First-principles data

Crystal	Space group	Case	Theory	Remark	Result	experimental value
ScAuGe	F-43m, #216	-	DFT-PBEsol	-	volume 19.8 Å³ per atom	ScAuGe (P63mc): volume = 18.34 Å³/atom (diffraction)
K2CuIrH6	P-3m1, #164	(0001)-plane biaxial strain: +1%, cell clamped out of plane	evGW0@PBEsol	-	calculated E_gap 3.73 eV	-
BaPbBO3Br	P3, #143	-	DFT-PBEsol	-	ε_s 9.5	-
BaTiAs2	P63/mmc, #194	(0001) biaxial strain, ε = +3.6%	TM	doubtful	density of states within about 0.2 eV of the Fermi energy 0.310 states/eV per atom	-